Computed values

At the r²SCAN level, Pt2TiGa (space group P63/mmc) shows an E$_{f}$ of -0.90 eV atom⁻¹.

At the GGA-PBE level, Ca2LaPbN (space group P4/mmm) shows an E$_{f}$ of -0.92 eV atom⁻¹.

According to r²SCAN, Li$_{2}$MnScO$_{4}$ (space group P$\bar{1}$) has an E$_{f}$ of -2.60 eV atom⁻¹.

At the r²SCAN level, NiAlS$_{2}$ (space group Cmmm) shows an E$_{f}$ of -0.84 eV atom⁻¹.

At the r²SCAN level, AlBO$_{3}$ (space group P2$_{1}$/c) shows an E$_{f}$ of -2.88 eV atom⁻¹.

At the r²SCAN level, CeOsSi (space group P4/nmm) shows an E$_{f}$ of -0.70 eV atom⁻¹.

According to r²SCAN, K2NiF4-type Rb2MgF4 (space group I4/mmm) has an E$_{f}$ of -3.37 eV atom⁻¹.

At the r²SCAN level, Zn$_{3}$PtS$_{4}$ (space group Pm$\bar{3}$m) shows an E$_{f}$ of -0.54 eV atom⁻¹.

According to r2SCAN+U, MnRuVO$_{6}$ (space group P312) has an E$_{f}$ of -1.84 eV atom⁻¹.

According to HSE06, Sr$_{6}$GaN$_{5}$ (space group P6$_{3}$/mcm) has an E$_{f}$ of -0.57 eV atom⁻¹.

According to r²SCAN, K$_{2}$ZnSiO$_{4}$ (space group Pc) has an E$_{f}$ of -2.33 eV atom⁻¹.

According to r²SCAN, (NS2F4)(AsF6) (space group P21) has an E$_{f}$ of -1.73 eV atom⁻¹.

According to r2SCAN+U, Gd$_{2}$Ti$_{2}$O$_{7}$ (space group Fd$\bar{3}$m) has an E$_{f}$ of -3.62 eV atom⁻¹. In experiments on it, the formation enthalpy is -3823 kJ/mol (high-temperature oxide melt solution calorimetry).

At the r2SCAN+rVV10 level, PmAgSb$_{2}$ (space group P4/nmm) shows an E$_{f}$ of -0.79 eV atom⁻¹.

At the HSE06 level, beta-Mg$_{3}$As$_{2}$ (space group P$\bar{3}$m1) shows an E$_{f}$ of -0.72 eV atom⁻¹. In the lab, Mg3As2 (phase not stated) shows a formation enthalpy of -440 kJ/mol (298 K, Knudsen effusion mass spectrometry).

At the r2SCAN+rVV10 level, chalcopyrite AgAlSe$_{2}$ shows an E$_{f}$ of -0.71 eV atom⁻¹.

At the r2SCAN+U level, SrV2(P2)(PO4)2 (space group C2/m) shows an E$_{f}$ of -2.09 eV atom⁻¹.

According to r²SCAN, Ag$_{4}$O$_{3}$ (space group I4$_{1}$/amd) (spin-unpolarized) has an E$_{f}$ of -0.13 eV atom⁻¹.

At the HSEsol level, BeB$_{2}$S$_{4}$ (space group Pc) shows an E$_{f}$ of -0.69 eV atom⁻¹.

At the r²SCAN level, BiMnS$_{2}$Cl (space group Pnma) shows an E$_{f}$ of -0.94 eV atom⁻¹.

At the r²SCAN level, LaRhSi (space group P4/nmm) shows an E$_{f}$ of -1.00 eV atom⁻¹.

According to r²SCAN, LiMn$_{2}$BO$_{4}$ (space group Pc) has an E$_{f}$ of -2.20 eV atom⁻¹.

At the r²SCAN level, Hf$_{2}$Ni$_{2}$Hg (space group Cmmm) shows an E$_{f}$ of -0.40 eV atom⁻¹.

At the r²SCAN level, MoAl12 (space group Im-3) shows an E$_{f}$ of -0.11 eV atom⁻¹.